Computed values

Compound  Space group  Case  Method  Remark  Bulk modulus [GPa]  expt.
HgZnSTe  P3m1  -  SevenNet-0 (machine-learned potential)  -  43  -
Li  Fm-3m  -  PET-OMAD-S (machine-learned potential)  -  13  Li (bcc, Im-3m): bulk modulus = 12 GPa
Cs2TeCl6  Fm-3m  -  LDA  -  20  -
Ni-Cu-Bi compound Ni₅CuBi₂  Amm2  -  MACE-MPA-0 (machine-learned potential)  -  100  -
Au-Ni-Sn compound AuNiSn₂  R3  -  PET-OMat-S (machine-learned potential)  -  92  -
iridium cobalt platinum silicide IrCo₂PtSi₄  Pm  -  MACE-MPA-0 (machine-learned potential)  -  189  -
tantalum titanium silicide TaTi₃Si₄  Pmmm  -  PET-OMat-S (machine-learned potential)  -  141  -
scandium zinc silicide ScZnSi  P6̄m2  -  r²SCAN  -  97  -
GeNi₂PdSi₄  Pm  -  PET-OMat-S (machine-learned potential)  -  127  -
Ag  -  -  GGA-PBE  -  93  bulk modulus = 100 GPa (fcc)
fcc Mg  -  -  r²SCAN  -  40  Mg (hcp, P63/mmc): bulk modulus = 35.6 GPa (298 K, annealed)
CFeO₂Sr  P4/mmm  in the ferromagnetic phase  GGA-PBE  -  124  -
tantalum niobium oxide TaNbO₄  Pmmm  -  GGA-PBEsol  -  262  -
Pt-Pd-Sn compound PtPdSn₂  P3̄m1  -  GGA-PBE  -  113  -
Al₂SeTe  Cm  -  PET-OMat-S+D3(BJ) (machine-learned potential)  -  26  -
AuAg  R-3m  -  GGA-PBE  -  114  -
barium cadmium bismuth fluoride BaCdBiF  P4/nmm  -  r²SCAN  doubtful: the cell is unstable against strain in DFT  40  -
Al₂As₂In₃Sb₃  R3m  -  PET-OMAD-S (machine-learned potential)  -  49  -
Ti-Ag-Pt compound TiAgPt₂  P4/mmm  -  EAM (force field)  -  183  -
rubidium tin sulfide Rb₄SnS₄  P4̄3m  with the lattice vectors of Cs₄SnS₄  PET-MAD-S 1.6 (machine-learned potential)  -  6  -
ScSbSeTe2  R3m  -  LDA  -  46  -
Ge₄Se₃Te  R3m  -  LDA  -  50  Ge4Se3Te (alloy, P63mc): bulk modulus = 20 GPa (synchrotron powder XRD in a diamond anvil cell)
Zr2SSe3  P3m1  -  GFN1-xTB (tight binding)  doubtful: it relaxed to a cell whose proportions differ from the given one's by over 8%  42  -
C₂GeSn₃  Imm2  -  PET-OMat-S (machine-learned potential)  -  81  -
AlBP2  P3m1  -  PET-MAD-S 1.6 (machine-learned potential)  -  96  -
gold antimonide Au₅Sb  R32  -  vdW-DF2  -  89  -
lutetium gallium scandium selenide Lu₂GaScSe₆  P6̄m2  -  MACE-MPA-0 (machine-learned potential)  -  57  -
Al₃As₂P  Imm2  -  SevenNet-0 (machine-learned potential)  -  79  -
Mn-Fe compound MnFe₃  C2/m  -  PET-OMat-S (machine-learned potential)  -  72  -
cadmium chromium telluride CdCrTe₂  Cm  -  PET-OMat-S (machine-learned potential)  not the ground state; doubtful  38  -
chromium ruthenium phosphide Cr₃Ru₃P₂  Pm  -  PET-OMat-S (machine-learned potential)  -  219  -
cubic perovskite F₃MnTl  -  -  MACE-MPA-0 (machine-learned potential)  not the ground state  60  -